crystal, space group, case, method, volume [Å^3/atom], measured
VTaTi2Si4, No. 47, -, DFT-PBEsol, 14.1, -
C11b CuHf2, -, -1.6% equibiaxial strain in (001), DFT-r2SCAN, 18.3, unstrained CuHf2 (I4/mmm): volume = 18.64 Å³/atom (diffraction)
Nb4CN3, No. 156, -, WC, 13.2, -
hafnium tetrachloride, No. 13, -, rev-vdW-DF2, 26.6, volume = 27.35 Å³/atom (diffraction)
layered hexagonal aluminum nitride, No. 194, initial structure: P63/mmc, DFT-r2SCAN, 9.8, AlN (P63mc): volume = 10.43 Å³/atom (diffraction)
CoMnIrSi, No. 216, -, DFT-PBE, 12.6, -
TlO4F, No. 216, -, DFT-r2SCAN, 16.0, -
ZrSiC2, No. 186, "ε_[0001] = -1.5%, uniaxial", DFT-r2SCAN, 13.2, -